Within GLLB-SC, Ba$_{2}$TiSnO$_{6}$ [Amm2, #38] (ε_[001] = +2%, uniaxial) is found to have a calculated E$_{g}$ (direct) of 4.599 eV. Within HSE03, zinc-blende InN (under 3 GPa) is found to have a calculated E$_{g}$ (direct) of 0.288 eV. Experimentally, InN (zincblende, F-43m) at ambient pressure has a band gap of 0.61 eV (direct). AlN was studied in GW (G₀W₀@PBE), where its calculated E$_{g}$ (direct) equals 5.785 eV. Experiment gives it a band gap of 6.2 eV (2H, direct). Within HSEsol, SrSc$_{2}$HfO$_{6}$ [Imm2, #44] (biaxially strained by +1.5% in the (001) plane) is found to have a calculated E$_{g}$ (direct) of 5.511 eV. Within HSE06@PBE, NaK2AsCl6 [Fm-3m] is found to have a calculated E$_{g}$ (direct) of 4.247 eV. Ga$_{3}$PSb$_{2}$ [Imm2, #44] (biaxially strained by -1.2% in the (010) plane) was studied in r2SCAN, where its calculated E$_{g}$ (direct) equals 0.542 eV. c-BP was studied in HSE06, where its calculated E$_{g}$ (direct) equals 4.347 eV. Experimentally, BP (F-43m) has a smallest direct gap of 4.25 eV (film, photo- and electroreflectance). Within HSE06@PBE, BaSrZr$_{2}$O$_{6}$ [P4/mmm, #123] is found to have a calculated E$_{g}$ (direct) of 5.443 eV. Within HSE06, Sc3Ga2AlN6 [P3m1] is found to have a calculated E$_{g}$ (direct) of 3.719 eV. high quartz (SiO$_{2}$) was studied in HSE06@PBE, where its calculated E$_{g}$ (direct) equals 7.655 eV. As measured, SiO2 (P42/mnm) has an optical gap of 8.75 eV (single crystal, 290 K, optical absorption threshold). Within HSEsol, SnGe$_{2}$Te$_{3}$ [P$\bar{3}$m1, #164] is found to have a calculated E$_{g}$ (direct) of 0.312 eV. SnSi$_{5}$ [P3m1, #156] was studied in HSE06@PBE, where its calculated E$_{g}$ (direct) equals 0.995 eV. Ag3SBr [R3] was studied in LDA, where its calculated E$_{g}$ (direct) equals 0.786 eV. W3MoO12 [Pmm2] (-3% uniaxial strain along [010]) was studied in PBEsol, where its calculated E$_{g}$ (direct) equals 0.320 eV. A sheet of Ge2NI was studied in HSE06@PBE, where its calculated E$_{g}$ (direct) equals 1.518 eV. 4H-SiC [P63mc] (+2.4% uniaxial strain along [1-100], other dimensions held) was studied in PBEsol, where its calculated E$_{g}$ (direct) equals 3.158 eV. In the lab, unstrained SiC (cubic, F-43m) shows a smallest direct gap of 6.0 eV (300 K). Within GW (G₀W₀@PBE), CdZnSe2 [P3m1] is found to have a calculated E$_{g}$ (direct) of 1.577 eV. When CdZnSe2 (alloy, F-43m) is measured, the band gap is 2.1 eV (experimental value quoted from Adachi's 2009 compilation). Mg5CdO6 [C2/m] (-0.75% biaxial strain in the (001) plane) was studied in HSE06@PBE, where its calculated E$_{g}$ (direct) equals 4.627 eV. AlB$_{2}$N$_{3}$ [P6$_{3}$mc, #186] (biaxially strained by +0.5% in the (0001) plane) was studied in GW (G₀W₀@PBEsol), where its calculated E$_{g}$ (direct) equals 6.769 eV. Within HSE06, ZrSnS$_{4}$ [P2/m, #10] (ε_[001] = +1%, uniaxial) is found to have a calculated E$_{g}$ (direct) of 1.260 eV. Within GW (G₀W₀@PBE), FeSi-type RuSi [P213] (+2% biaxial strain in the (001) plane) (remark: doubtful: the step to a band edge, which was taken from another method's bands, may not hold here) is found to have a calculated E$_{g}$ (direct) of 0.484 eV. As measured, unstrained RuSi (P213) has a band gap of 0.31 eV (activated resistivity). Within r2SCAN0, In4AsN3 [P-43m] (remark: doubtful: the k-mesh, or the interpolation on it, may be too coarse) is found to have a calculated E$_{g}$ (direct) of 0.640 eV. BiSbTe3 [P21/m] was studied in r2SCAN+D4, where its calculated E$_{g}$ (direct) equals 0.375 eV. InAl$_{2}$P$_{3}$ [I$\bar{4}$m2, #119] (keeping the InAl$_{2}$As$_{3}$ lattice) was studied in PBEsol, where its calculated E$_{g}$ (direct) equals 1.456 eV. GaAlO$_{3}$ [R$\bar{3}$, #148] was studied in r2SCAN, where its calculated E$_{g}$ (direct) equals 4.586 eV. When GaAlO3 (alloy, R-3c) is measured, the band gap is 6.45 eV (film, XPS energy-loss onset). ZrSiC$_{2}$ [R3m, #160] (biaxially strained by +1.2% in the (0001) plane) was studied in HSE06@PBE, where its calculated E$_{g}$ (direct) equals 1.858 eV. ScNaF$_{4}$ [R$\bar{3}$m, #166] (ε_[0001] = +0.8%, uniaxial) was studied in PBEsol, where its calculated E$_{g}$ (direct) equals 6.264 eV. Within HSE06@PBE, H$_{2}$SeO$_{4}$ [P2$_{1}$2$_{1}$2$_{1}$, #19] ([010] axis strained by +1%, remaining dimensions unchanged) is found to have a calculated E$_{g}$ (direct) of 5.724 eV. Within HSE06, ZrTi3O8 [C222] is found to have a calculated E$_{g}$ (direct) of 3.741 eV. Within HSE06@PBE, Pb$_{2}$HfZrO$_{6}$ [P4/mmm, #123] is found to have a calculated E$_{g}$ (direct) of 3.519 eV. InAlP2 [P-4m2] (-2% uniaxial strain along [001]) was studied in GLLB-SC, where its calculated E$_{g}$ (direct) equals 2.925 eV. In experiments on Al0.5In0.5P (alloy, F-43m), the smallest direct gap is 2.69 eV (film, 5 K). SnZr3SSe7 [P3m1] was studied in rVV10, where its calculated E$_{g}$ (direct) equals 0.825 eV.